Computed values

According to HISS+SOC, the SrMgHfPt₂(100) surface [I4̄m2, tetragonal] (6.5 Å film) has a calculated band gap of 0.00 eV.

At the DFT (PBEsol) level, the (10-10) surface of CaZnO2 [P3121] (6.3 Å film) shows a calculated band gap of 2.36 eV.

At the SOGGA level, the (110) surface of CaPb [P4/mmm] (15.1 Å film) shows a calculated band gap of 0.00 eV.

At the HSE06 hybrid DFT level, NpPd₂Si₂ [I4/mmm, tetragonal] (remark: not the ground state) shows a calculated band gap of 0.00 eV.

At the HISS level, the (11-20) surface of CoNiCu2 [R3m] (6.2 Å film) shows a calculated band gap of 0.00 eV.

At the HSE06 hybrid DFT level, the (101) surface of RbCaCl3 [P4/mbm] (4.4 Å film) shows a calculated band gap of 6.40 eV.

According to PBEsol+DMFT, the half-Heusler HfRuSb(110) surface (4.4 Å film) has a calculated band gap of 0.00 eV.

At the HISS+SOC level, the BaPtGa₂(112̄0) surface [R3̄m, rhombohedral] (6.4 Å film) shows a calculated band gap of 0.00 eV.

At the r2SCAN+SOC level, the Ag₅SnSe₆(010) surface [C2/m, monoclinic] (11.6 Å film) shows a calculated band gap of 0.00 eV.

At the HSE06 hybrid DFT level, the (110) surface of MoNi2Zn [P4/mmm] (7.4 Å film) shows a calculated band gap of 0.00 eV.

At the HSE06 hybrid DFT level, the BaCuBSe₃(100) surface [C2/m, monoclinic] (10.3 Å film) (remark: doubtful: the cells may differ in a second way, such as a distortion that only some of them made, so their differences needn't come from the stated change) shows a calculated band gap of 1.76 eV.

According to HSE12s, the Nb₂B₃(001) surface [Cmcm, orthorhombic] (4.7 Å film) has a calculated band gap of 0.00 eV.

According to r2SCAN meta-GGA, AgAuS₂ [C2/m, monoclinic] (remark: doubtful: the gap is so narrow that the bands may be crossed or inverted) has a calculated band gap of 0.03 eV.

At the DFT (PBEsol) level, the Ga₃PAs₂(110) surface [C222₁, orthorhombic] (10.6 Å film) shows a calculated band gap of 0.97 eV.

According to HSE06 hybrid DFT, NaO [C2/m, monoclinic] has a calculated band gap of 4.01 eV.

At the HSEsol level, SnCdHg₂S₄ [I4̄, tetragonal] shows a calculated band gap of 1.48 eV.

According to HSE06 hybrid DFT, gamma′-Ni₃Al has a calculated band gap of 0.00 eV. Experimentally, it has a band gap of 0 eV (Cu3Au type, a metal, no gap).

At the HSE06 hybrid DFT level, Li₄Ga₄S₄Te₃Se [P1, triclinic] shows a calculated band gap of 2.99 eV.

According to BEEF-vdW, the TiIr₂RhAl₄(112̄0) surface [R3̄m, rhombohedral] (10.7 Å film) (remark: not the ground state) has a calculated band gap of 0.00 eV.

According to r2SCAN meta-GGA, the (100) surface of Sr6InAl [I4/mmm] (11.4 Å film) has a calculated band gap of 0.00 eV.

At the DFT (PBEsol) level, the CrRu₃(0001) surface [P6₃/mmc, hexagonal] (8.4 Å film) shows a calculated band gap of 0.00 eV.

At the r2SCAN meta-GGA level, YFe2Ge2 [I4/mmm] shows a calculated band gap of 0.00 eV. When YFe2Ge2 (I4/mmm) is measured, the band gap is 0 eV (a metal, no gap).

At the HSE06 hybrid DFT level, Ge₅Se₅S [Cm, monoclinic] shows a calculated band gap of 0.00 eV.

According to DFT (PBEsol), the BeP₂(001) surface [P2₁/c, monoclinic] (6.9 Å film) has a calculated band gap of 1.20 eV.